Simulation summary

HfO2 (P42/nmc), +4.5% uniaxial strain along [001]
functional: PBEsol
calculated minimum vertical band gap: 4.684 eV
experiment: unstrained HfO2 (monoclinic, P21/c): smallest direct gap 5.61 eV (powder, 300 K, diffuse reflectance)

Sn$_2$Si$_3$C$_4$Ge (No. 119)
functional: MACE-MPA-0 (machine-learned potential)
remark: without LO-TO splitting
highest optical phonon frequency at Γ: 622 cm⁻¹